Computed values

Task: estimate the GFN1-xTB (tight binding) result for VSi$_5$C$_6$ in No. 115 ([001] axis strained uniaxially by +1.5%).
Answer: volume 11.3 Å³/atom

Task: estimate the SevenNet-l3i5 (machine-learned potential) result for AlBN$_2$ in No. 156 (-3.6% (0001) biaxial strain).
Answer: volume 7.9 Å³/atom

Task: estimate the DFT (PBEsol) result for AlB2-type ScB$_2$.
Answer: volume 9.9 Å³/atom
In the lab, it shows a volume of 10.08 Å³/atom (diffraction).

Task: estimate the DFT (PBEsol) result for NiAlLa$_2$O$_6$ in No. 123 (+1% (001) biaxial strain).
Answer: volume 11.0 Å³/atom

Task: estimate the r2SCAN meta-GGA result for Nb$_2$TaC$_3$ in No. 71 ([001] axis strained uniaxially by -1.5%).
Answer: volume 11.1 Å³/atom

Task: estimate the r2SCAN meta-GGA result for ScTe in No. 225.
Answer: volume 25.6 Å³/atom
In experiments on ScTe (P63/mmc), the volume is 24.71 Å³/atom (293 K, diffraction).

Task: estimate the r2SCAN meta-GGA result for scheelite-type TcKO$_4$ (at p = 9 GPa).
Answer: volume 13.8 Å³/atom
Experiment gives TcKO4 (I41/a) at ambient pressure a volume of 16.99 Å³/atom (diffraction).

Task: estimate the MACE-MPA-0 (machine-learned potential) result for Cu$_2$SrO$_2$ in No. 141 (-0.8% (001) biaxial strain).
Answer: volume 14.9 Å³/atom

Q: What does PET-OMat-S (machine-learned potential) give for CSi5N8 in I-4?
A: The volume is 9.1 Å³/atom.

Task: estimate the r2SCAN meta-GGA result for BaSrHfZrO6 in Pmmm (+0.5% uniaxial strain along [001]).
Answer: volume 14.5 Å³/atom

Task: estimate the DFT (PBEsol) result for ZnCdMg$_4$O$_6$ in No. 164.
Answer: volume 10.0 Å³/atom

Task: estimate the PET-MAD-S 1.6 (machine-learned potential) result for MoSiC2 in R3m.
Answer: volume 11.5 Å³/atom

Task: estimate the DFT (PBEsol) result for WMoC in I-4m2 (-1.6% uniaxial strain along [110]).
Answer: volume 12.1 Å³/atom

Q: What does PET-OMat-S+D3(BJ) (machine-learned potential) give for trigonal Te (at p = 4.5 GPa)?
A: The volume is 29.1 Å³/atom.
Measurements on Te (P3121) at ambient pressure find a volume of 34.00 Å³/atom (diffraction).

Q: What does DFT (PBEsol) give for ordered Cd$_{0.5}$Mg$_{0.5}$Se in No. 8?
A: The volume is 27.2 Å³/atom.

Task: estimate the DFT (PBE) result for PdCo$_3$SiGe in No. 6.
Answer: volume 12.2 Å³/atom

Task: estimate the DFT (PBEsol) result for NbLiO$_3$ in No. 12 ([010] axis strained uniaxially by -0.5%).
Answer: volume 11.9 Å³/atom
In experiments on unstrained NbLiO3 (R3c), the volume is 10.62 Å³/atom (293 K, diffraction).

Task: estimate the DFT (PBE) result for RhCoAl2 in P4/mmm.
Answer: volume 12.6 Å³/atom

Q: What does DFT-LDA give for ordered Sn$_{0.75}$Si$_{0.25}$ in No. 115?
A: The volume is 29.8 Å³/atom.

Task: estimate the r2SCAN meta-GGA result for InAl2Sb3 in I-4m2.
Answer: volume 31.3 Å³/atom

Q: What does PBEsol+D3(BJ) give for RbO4Cl in F-43m?
A: The volume is 17.1 Å³/atom.
Experimentally, it has a volume of 18.65 Å³/atom (diffraction).

Task: estimate the DFT-LDA result for NbRe3S4Se4 in Pm.
Answer: volume 18.5 Å³/atom

Q: What does SevenNet-l3i5+D3(BJ) (machine-learned potential) give for CsK3Cl4 in R-3m?
A: The volume is 33.3 Å³/atom.

Q: What does SevenNet-0 (machine-learned potential) give for ordered Zr$_{0.5}$Ti$_{0.5}$O$_2$ in No. 115 (at p = 8 GPa)?
A: The volume is 10.4 Å³/atom.